crystal, symmetry, system, method, remark, result, experiment
PdPt₂I₆, No. 2, -, HSE06, -, calculated band gap 1.48 eV, -
SrMnGe, No. 38, -, r²SCAN, -, atomic volume 24.6 Å^3/atom, SrMnGe (P4/nmm): volume = 24.24 Å³/atom (diffraction)
orthorhombic thallium bromide, -, -, GGA-PBE, -, crystal density 6.42 g cm⁻³; ΔE vs. competing phases 21 meV atom⁻¹; cohesive energy Ec 2.55 eV per atom, "TlBr (Pm-3m): cohesive energy = 111.5 kcal/mol (experimental atomization energy per formula unit); TlBr (cubic, Pm-3m): density = 7.4529 g/cm³ (single crystal, 298 K)"
Na4BaP2, R-3m, "gap: HSE06, wavelength: 589, thickness: 500", "r²SCAN with independent particles and HSE06's gap, where absorption reaches 1 per μm", -, optical absorption edge taken at α = 1 μm⁻¹ 1.63 eV, -
rubidium indium diselenide, No. 15, -, r²SCANh, -, atomic volume 35.5 Å^3/atom, -
Rb₂PdSb₂, No. 63, -, HSE06 with spin-orbit coupling, -, HSE06 direct–fundamental gap difference including SOC 0.27 eV; decrease in the HSE06 bandgap on including SOC 0.02 eV, -
Na₃GdBr₆, No. 14, -, r²SCAN+rVV10, the crystal is unstable, oxidative stability limit versus sodium 3.54 V; onset voltage of reduction relative to sodium 1.46 V; span of the voltage stability range referenced to Na 2.08 V, -
Sr₃Lu₂O₂F₈, No. 139, -, r²SCAN, -, calculated band gap 4.83 eV, -
KMn₂AsS, No. 63, -, r²SCAN, -, formation energy from the elements -0.95 eV per atom, -
Bi₂₅O₂₄Cl₂₇, No. 6, -, r²SCAN+rVV10, -, atomic volume 20.8 Å^3/atom, -
WRu₃Ga₂, No. 139, -, r²SCAN, -, atomic volume 13.9 Å^3/atom, -
Th₇Fe₃, No. 186, compare: elements, RPBE, -, V0 (RPBE) 25.96 Å^3/atom; ΔEf (RPBE) -0.100 eV per atom; maximum local magnetic moment (RPBE) 0.00 μ_B, -